Calculated properties

Crystal & Symmetry & Functional & HSE06 Young's modulus [GPa] & Shear modulus (HSE06) [GPa] & Bulk modulus [GPa] & measured \\
\hline
VO2 & P-1 & HSE06 & 165 & 62 & 160.3 & VO2 (monoclinic M1, P21/c): bulk modulus 194 GPa (single crystal, 300 K, single-crystal XRD equation of state) \\